Calculated properties

SbBPAs (space group R3m)
functional: PET-MAD-S 1.6 (machine-learned potential)
G_Hill: 26.63 GPa
aggregate Young's modulus Y (VRH): 69.54 GPa
elastic constant C11: 183.6 GPa
elastic constant C12: 69.66 GPa
elastic constant C13: 6.37 GPa
elastic constant C33: 78.46 GPa

Ta₅P₆ (space group P6₃/mcm, #193), +2.25% biaxial strain in (101̄0), no Poisson relaxation
functional: DFT (PBEsol)
mean density of states in a window of roughly ±0.4 eV centred on E_F: 0.432 states/eV per atom
energy relative to the unstrained structure: 15.68 meV/atom
average in-plane stress (tensile positive): 6.626 GPa

4H-SiC (space group P6₃mc, #186), relaxed from P63mc polymorph 2
functional: DFT (r2SCAN)
E − E(P63mc, form 1): 0.20 meV/atom

AgTe (space group P6₃/mmc, #194)
functional: DFT (PBE)
ΔE_f: 0.00 eV/atom

InBNAs (space group P6̄m2, #187)
functional: PET-MAD-S 1.6+D3(BJ) (machine-learned potential)
lowest zone-centre optic mode frequency (negative when imaginary): 33.40 cm^-1

AlNO4 (space group P3121), +3% shear strain between [0001] and [1-100]
functional: DFT (PBEsol)
calculated direct band gap: 5.641 eV

Ga₂Al₂GeO₈ (space group C2/m, #12), at 6 gigapascals
functional: DFT (PBEsol)
longest Ge–neighbour distance in the first coordination sphere: 1.938 Å
volume strain ε_V: -3.649 %

inverse Heusler Ti₂CoSi
functional: MACE-MPA-0 (machine-learned potential)
volume: 13.5 Å³ per atom

CsSnBrCl2 (space group P4/mmm)
functional: DFT (PBEsol)
remark: doubtful: the gap is so narrow that the bands may be inverted
hole eff. mass (directional harmonic avg.): 0.041 m_0

Zr₂Ti₂VN₅ (space group R3̄m, #166), -0.8% (0001) biaxial strain
functional: DFT (PBEsol)
volume: 10.0 Å³ per atom

Pd₃Ni₃GeSi₂ (space group P6̄, #174), +2.4% biaxial strain in (0001), no Poisson relaxation
functional: DFT (PBEsol)
nearest-neighbor distance averaged over all atoms: 2.406 Å
shortest Si–neighbor distance in the first coordination shell: 2.347 Å
longest Si–neighbour distance in the first coordination sphere: 2.516 Å

ordered Ge₀.₅Si₀.₅O₂ (space group Cmmm, #65), -2% strain applied along the [100] axis
functional: DFT (PBEsol)
longest Si–neighbour distance in the first coordination sphere: 1.809 Å
average strain perpendicular to the loading direction: 0.283 %

Hf2MoTi2N5 (space group Imm2)
functional: DFT (PBE)
ΔE_f: -1.36 eV/atom

Pb₅SnS₄Se₂ (space group C2/m, #12), -3% strain applied along the [010] axis
functional: DFT (PBE)
a-axis lattice constant: 22.38 Å
b-axis length: 4.153 Å
lattice parameter c: 7.463 Å
crystallographic density D_x: 7.280 g cm⁻³
nearest-neighbor distance averaged over all atoms: 2.987 Å
shortest Pb–neighbor distance in the first coordination shell: 2.980 Å

ordered Al₀.₇₅In₀.₂₅N (space group Pm3̄m, #221), -2% strain applied along the [110] axis
functional: DFT (LDA)
lowest zone-centre optic mode frequency (negative when imaginary): 165.9 cm^-1

SrCd₃O₄ (space group R3̄m, #166)
functional: SevenNet-l3i5+D3(BJ) (machine-learned potential)
ΔE_f: -1.52 eV/atom

SnS₂ (space group Fd3̄m, #227)
functional: PBE+D3
volume: 23.5 Å³ per atom

TaSbV₂O₁₀ (space group P4, #75), -0.8% (001) biaxial strain
functional: DFT (PBEsol)
a-axis lattice constant: 6.679 Å
lattice parameter c: 3.920 Å
crystallographic density D_x: 5.361 g cm⁻³
nearest-neighbor distance averaged over all atoms: 1.763 Å
shortest O–neighbor distance in the first coordination shell: 1.706 Å
longest O–neighbour distance in the first coordination sphere: 2.079 Å

Pd₂IrNiGe₂ (space group P6̄m2, #187)
functional: PET-OMat-S (machine-learned potential)
G_Hill: 39.05 GPa
aggregate Young's modulus Y (VRH): 109.0 GPa
elastic constant C11: 272.9 GPa
elastic constant C12: 194.4 GPa
elastic constant C13: 128.2 GPa
elastic constant C33: 187.5 GPa

AgCrO2 (space group C2/m)
functional: DFT (LDA)
maximum local spin moment: 2.377 μB

Ti2Sn2TeS3Se4, sheet, on the lattice of Hf2Sn2TeS3Se4
functional: DFT (PBEsol)
remark: doubtful
E_vac − E_CBM: 5.69 eV

Ruddlesden-Popper Sr₃Mo₂O₇, +2% (001) biaxial strain
functional: RPBE
remark: doubtful
energy relative to the unstrained structure: 8.378 meV/atom

La₃Co₂ (space group R3̄, #148)
functional: PET-OMat-S (machine-learned potential)
lowest zone-centre optic mode frequency (negative when imaginary): 33.18 cm^-1

CuS (space group P4₂/mmc, #131)
functional: DFT (PBE)
lowest zone-centre optic mode frequency (negative when imaginary): 121.2 cm^-1

Pr₄Mn₃B₆ (space group R3̄m, #166)
functional: DFT (PBE)
a-axis lattice constant: 5.451 Å
lattice parameter c: 23.48 Å

ordered BaZr₀.₅Ti₀.₅O₃ (space group P4mm, #99)
functional: DFT (PBE)
remark: doubtful: the cell may not be fully relaxed
calculated band-gap energy: 1.87 eV
measured: BaZr0.5Ti0.5O3 (alloy, Pm-3m): band gap 3.3 eV (diffuse reflectance)

CsGaF₄ (space group I4̄m2, #119)
functional: PET-MAD-S 1.6 (machine-learned potential)
G_Hill: 8.38 GPa
aggregate Young's modulus Y (VRH): 21.99 GPa
elastic constant C11: 36.10 GPa
elastic constant C12: 10.04 GPa
elastic constant C13: 14.95 GPa
elastic constant C33: 25.03 GPa

AlPO4 (space group I-4), -2.25% biaxial strain in the (001) plane
functional: GW (G0W0 from PBE)
calculated direct band gap: 9.068 eV

CdMnO2 (space group Pmmm)
functional: DFT (r2SCAN)
maximum local spin moment: 4.522 μB

SnGeSi (space group C2/m), +1% biaxial strain in the (001) plane
functional: DFT (PBEsol)
mean density of states in a window of roughly ±0.2 eV centred on E_F: 0.083 states/eV per atom
energy relative to the unstrained structure: 1.709 meV/atom
average in-plane stress (tensile positive): 1.170 GPa

ordered Rb₀.₅Na₀.₅LiO (space group Pmn2₁, #31), -1.2% strain applied along the [001] axis
functional: DFT (PBEsol)
average electron effective mass: 0.45 m_0

ordered Mg₀.₅Zn₀.₅GeO₃ (space group R3, #146)
functional: HSE06@PBE
calculated band-gap energy: 4.82 eV